DFT results

[DD-r²SCANH] SrMg2O3 (Immm): calculated band gap = 6.63 eV
[WC] tetragonal rutile SnO2, biaxial ε∥ = +0.75%, (100) plane: calculated band gap = 0.91 eV [experiment: SnO2 (P42/mnm): band gap = 3.5 eV (n-type electrode)]
[DFT (LDA)] SrAu2Si2 (I4/mmm): calculated band gap = 0.00 eV
[MS-B86bl] YZnGa (P63mc), at 12 GPa: calculated band gap = 0.00 eV
[DFT-HSE06] HfRuTe (F-43m): calculated band gap = 0.79 eV
[DFT-HSE06] Ca2LaNbO6 (C2/m): calculated band gap = 4.47 eV
[rev-vdW-DF2] BaTeO3 (P21/m): calculated band gap = 2.78 eV [experiment: band gap = 3.7 eV (powder, diffuse reflectance)]
[rSCAN] Rb2PdF3Cl (Amm2): calculated band gap = 1.98 eV